{"formula": "CdZnS2", "sg": "P-4m2", "xc": "HSE06", "calculated minimum direct band gap [eV]": 2.54, "calculated E_g (with SOC) [eV]": 2.52}
{"formula": "Ni(CH3O2N2)2·2H2O", "sg": "C2/c", "xc": "HSE06", "calculated minimum direct band gap [eV]": 5.87}
{"formula": "Sr₂(C₂HO₄)₂(C₂O₄)·2H₂O", "sg": "P2₁/c, no. 14", "xc": "HSE06", "calculated minimum direct band gap [eV]": 4.71, "calculated E_g (with SOC) [eV]": 4.56}
{"formula": "CdAl₂GeO₆", "sg": "C2/c, no. 15", "xc": "HSE06", "calculated minimum direct band gap [eV]": 4.05, "calculated E_g (with SOC) [eV]": 4.05}
{"formula": "CH₃Cl", "sg": "Cmc2₁, no. 36", "xc": "HSE06", "calculated minimum direct band gap [eV]": 7.24, "calculated E_g (with SOC) [eV]": 7.14}
{"formula": "MnI₂·2H₂O", "sg": "C2/m, no. 12", "xc": "HSE06", "calculated minimum direct band gap [eV]": 4.26, "calculated E_g (with SOC) [eV]": 4.19}
{"formula": "Li6BrCl5", "sg": "C2/m", "xc": "r2SCAN", "calculated minimum direct band gap [eV]": 6.80}
{"formula": "ZnCr₂O₇ (zinc dichromate)", "sg": "P2₁, no. 4", "xc": "r2SCAN", "calculated minimum direct band gap [eV]": 2.62}
{"formula": "CuAlSeS", "sg": "I2₁2₁2₁, no. 24", "xc": "HSE06", "calculated minimum direct band gap [eV]": 2.63, "calculated E_g (with SOC) [eV]": 2.62}
{"formula": "NaMnScF₆", "sg": "P4₂nm, no. 102", "xc": "HSE06", "calculated minimum direct band gap [eV]": 6.02}
{"formula": "beta-chromium phosphate", "xc": "GW (G₀W₀@r2SCAN)", "calculated minimum direct band gap [eV]": 4.53, "calculated E_g (with SOC) [eV]": 4.20, "quasiparticle renormalization factor Z at the VBM": 0.75, "QP weight at the CBM": 0.72}
{"formula": "RbCoF3", "sg": "Pm-3m", "xc": "HSE06", "calculated minimum direct band gap [eV]": 5.13}
{"formula": "NaBaNbSe₄", "sg": "P2₁/m, no. 11", "xc": "HSE06", "calculated minimum direct band gap [eV]": 2.26, "calculated E_g (with SOC) [eV]": 2.20}
{"formula": "CsMn₂F₆", "sg": "Imma, no. 74", "xc": "HSE06", "calculated minimum direct band gap [eV]": 1.12}
{"formula": "AgScSnS3", "sg": "Cmcm", "xc": "HSE06", "calculated minimum direct band gap [eV]": 2.06, "calculated E_g (with SOC) [eV]": 1.61, "calculated min. direct gap (incl. SOC) [eV]": 2.01}
{"formula": "Li2In2GeS6", "sg": "Cc", "xc": "HSE06", "calculated minimum direct band gap [eV]": 3.13, "calculated E_g (with SOC) [eV]": 3.13, "observed": "band gap 3.45 eV (powder)"}
{"formula": "TaNb₂O₇F", "sg": "Cmmm, no. 65", "xc": "HSE06", "calculated minimum direct band gap [eV]": 3.88, "calculated E_g (with SOC) [eV]": 3.21, "calculated min. direct gap (incl. SOC) [eV]": 3.87}
{"formula": "C₁₃H₁₁ClO₃", "sg": "P2₁, no. 4", "xc": "HSE06", "calculated minimum direct band gap [eV]": 3.35, "calculated E_g (with SOC) [eV]": 3.15}
{"formula": "Na₂Nb₂Se₃S", "sg": "P3m1, no. 156", "xc": "HSE06", "calculated minimum direct band gap [eV]": 1.28, "calculated E_g (with SOC) [eV]": 0.99}
{"formula": "C₁₂H₁₁NO₂S₂", "sg": "P1̄, no. 2", "xc": "HSE06", "calculated minimum direct band gap [eV]": 3.60, "calculated E_g (with SOC) [eV]": 3.54}
{"formula": "Tl3Cd2F7", "sg": "I4/mmm", "xc": "HSE06", "calculated minimum direct band gap [eV]": 5.00, "calculated E_g (with SOC) [eV]": 4.83, "calculated min. direct gap (incl. SOC) [eV]": 4.83}
{"formula": "C12H28N4O2P2", "sg": "P-1", "xc": "HSE06", "calculated minimum direct band gap [eV]": 4.14, "calculated E_g (with SOC) [eV]": 4.02}
{"formula": "Ba2ZrTiO6", "sg": "Fm-3m", "xc": "HSE06", "calculated minimum direct band gap [eV]": 3.87, "calculated E_g (with SOC) [eV]": 3.85, "observed": "Ba2ZrTiO6 (alloy, Pm-3m): band gap 3.3 eV (diffuse reflectance)"}
{"formula": "CsIn(CO₃)₂", "sg": "R3̄, no. 148", "xc": "r2SCAN", "calculated minimum direct band gap [eV]": 4.60}